* TiSnSe4 (space group P21/m), sheet, 2 layers: PBE+D3(BJ) VBM depth below vacuum 5.5 eV
* CaCd2P2 (11-20) surface (space group #164), d_slab = 8.6 Å: PBE+D3(BJ) VBM depth below vacuum 4.3 eV
* Sb2Se3 (space group #62), nanosheet, 2 layers thick: PBE+D3 VBM depth below vacuum 5.1 eV; vs measured: Sb2Se3 (orthorhombic, Pbnm setting, Pnma): ionisation energy = 5.13 eV ((100) face, XPS valence band edge and secondary electron cut-off)
* α-SnO (space group #129), nanosheet, 1L: revPBE+D3(BJ) VBM depth below vacuum 5.3 eV; vs measured: SnO (P4/nmm): ionisation energy = 4.65 eV (film, p-type, measured in air, photoelectron spectroscopy in air)
* ordered InP0.5As0.5 (110) surface (space group #122), d_slab = 4.2 Å: PBE+D3(BJ) VBM depth below vacuum 5.2 eV
* ordered Ga0.5Al1.5O3 (11-20) surface (space group #148), d_slab = 7.3 Å: PBEsol VBM depth below vacuum 7.7 eV
* NaSbO2 (001) surface (space group #15), d_slab = 4.4 Å: HSE06@PBE VBM depth below vacuum 5.7 eV
* CdSe, film with its surfaces parallel to the (10-10) planes, about 15 Å thick, with tellurium in place of the outermost selenium: PBEsol VBM depth below vacuum 5.1 eV
* PbSnBr4 (space group #12), nanosheet, 1L: WC VBM depth below vacuum 6.6 eV
* kesterite Ag2ZnSiSe4 (100) surface, d_slab = 6.0 Å: optB88-vdW VBM depth below vacuum 5.7 eV
* SiO2 (100) surface (space group #33), d_slab = 10.2 Å: PBEsol VBM depth below vacuum 6.9 eV; vs measured: SiO2 (amorphous): ionisation energy = 9.4 eV
* ordered GeS0.5Se0.5 (space group #11), nanosheet, 1L: LDA VBM depth below vacuum 5.1 eV; vs measured: GeS0.5Se0.5 (alloy, Pnma): ionisation energy = 5.6 eV (XPS)
* ZnSiN2 (11-20) surface (space group #166), d_slab = 8.5 Å: PBEsol VBM depth below vacuum 5.3 eV
* RbLiS (space group P4/nmm), (100) surface, 13.1 Å film: HSE06@PBE VBM depth below vacuum 4.5 eV
* InSe (space group R3m), sheet, 2 layers: PBE+D3 VBM depth below vacuum 5.6 eV
* tolbachite (CuCl2) (space group C2/m), sheet, 4 layers: PBE0 VBM depth below vacuum 8.4 eV